{"compound": "Dy2SeS2", "space_group": "Pnma, #62", "method": "GGA-PBE", "remark": "4f moments left out", "net magnetic moment [μB/atom]": 0.00}
{"compound": "Ca3PdBr4", "space_group": "P-3m1", "method": "optB86b-vdW", "net magnetic moment [μB/atom]": 0.00}
{"compound": "cubic antiperovskite SnBa3O", "method": "HSE", "net magnetic moment [μB/atom]": 0.00}
{"compound": "sodium palladium oxide Na2PdO2", "space_group": "Immm, #71", "method": "GGA-PBE", "net magnetic moment [μB/atom]": 0.00}
{"compound": "alpha-CdSO4", "method": "r2SCANh", "net magnetic moment [μB/atom]": 0.00}
{"compound": "cubic elpasolite Cs2NaLaBr6", "space_group": "Fm-3m", "method": "HSE", "net magnetic moment [μB/atom]": 0.00}
{"compound": "Ag2PdO2", "space_group": "Immm", "method": "HSE", "net magnetic moment [μB/atom]": 0.00}
{"compound": "TlOCl", "space_group": "R-3m, #166", "method": "r²SCAN", "net magnetic moment [μB/atom]": 0.00}
{"compound": "spinel Cr2HgSe4", "method": "HSE", "net magnetic moment [μB/atom]": 0.86, "experiment": "net moment 0.857 μB/atom (give or take 0.1, at 2 K, by magnetometry, on a single crystal)"}
{"compound": "LuGeCl7", "space_group": "P-3, #147", "method": "HSEsol", "net magnetic moment [μB/atom]": 0.00}
{"compound": "EuBa2I4Cl2", "space_group": "C2/c, #15", "method": "GGA-PBE", "net magnetic moment [μB/atom]": 0.78}
{"compound": "iron fluoride FeF4", "space_group": "C2/c, #15", "method": "r2SCAN+U", "net magnetic moment [μB/atom]": 0.00}
{"compound": "ReLiO2F4", "space_group": "C222_1, #20", "method": "r²SCAN", "net magnetic moment [μB/atom]": 0.00}
{"compound": "intermetallic LuIr2", "space_group": "Fd-3m, #227", "method": "GGA-PBE", "net magnetic moment [μB/atom]": 0.00}
{"compound": "cesium sodium titanium sulfide CsNaTiS3", "space_group": "Cmcm, #63", "method": "r2SCAN+rVV10", "net magnetic moment [μB/atom]": 0.00}
{"compound": "tungsten molybdenum oxide W2MoO6", "space_group": "P4_2/mnm, #136", "method": "r2SCAN+U", "net magnetic moment [μB/atom]": 0.67}
{"compound": "lithium lanthanum antimonide Li3La3Sb4", "space_group": "I-43d, #220", "method": "r²SCAN", "net magnetic moment [μB/atom]": 0.00}
{"compound": "strontium manganese oxide Sr5Mn3O12", "space_group": "R-3, #148", "method": "r2SCAN+U", "net magnetic moment [μB/atom]": 0.35}
{"compound": "intermetallic Sm3TiBi5", "space_group": "P6_3/mcm, #193", "method": "r2SCAN+rVV10", "remark": "4f moments left out", "net magnetic moment [μB/atom]": 0.00}
{"compound": "thallium telluride TlTe2", "space_group": "Pmmm, #47", "method": "r2SCAN+rVV10", "net magnetic moment [μB/atom]": 0.00}
{"compound": "indium bromide InBr", "space_group": "Cmcm, #63", "method": "HSEsol", "net magnetic moment [μB/atom]": 0.00}
{"compound": "Sr3Sm2Zr4F28", "space_group": "I-42m", "method": "PBE0", "remark": "4f moments left out", "net magnetic moment [μB/atom]": 0.00}
{"compound": "lithium silver selenide LiAg2Se2", "space_group": "P-3m1, #164", "method": "r²SCAN", "net magnetic moment [μB/atom]": 0.00}
{"compound": "ZnNiS2", "space_group": "Pc", "method": "r²SCAN", "net magnetic moment [μB/atom]": 0.00}
{"compound": "garnet-type Cr2Li3Na3F12", "method": "r2SCAN+U", "remark": "the magnetic order is undecided", "net magnetic moment [μB/atom]": 0.30}
{"compound": "CaSiF6", "space_group": "Fm-3m, #225", "method": "r2SCAN0", "net magnetic moment [μB/atom]": 0.00}
{"compound": "ZnCs2SiO4", "space_group": "Cmc2_1, #36", "method": "r²SCAN", "net magnetic moment [μB/atom]": 0.00}
{"compound": "strontium calcium iron oxide SrCaFe2O6", "space_group": "Cm, #8", "method": "r²SCAN", "remark": "the magnetic order is undecided", "net magnetic moment [μB/atom]": 0.00}
{"compound": "barium neodymium copper sulfide BaNdCuS3", "space_group": "Cmcm, #63", "method": "GGA-PBE", "remark": "4f moments left out", "net magnetic moment [μB/atom]": 0.00}
{"compound": "Nb4CuC2S4", "space_group": "P3m1, #156", "method": "r2SCAN+rVV10", "net magnetic moment [μB/atom]": 0.00}
{"compound": "Mg2SbN3", "space_group": "Cc", "method": "HSE", "net magnetic moment [μB/atom]": 0.00}
{"compound": "lutetium platinum boride LuPt3B2", "space_group": "P6/mmm, #191", "method": "GGA-PBE", "net magnetic moment [μB/atom]": 0.00}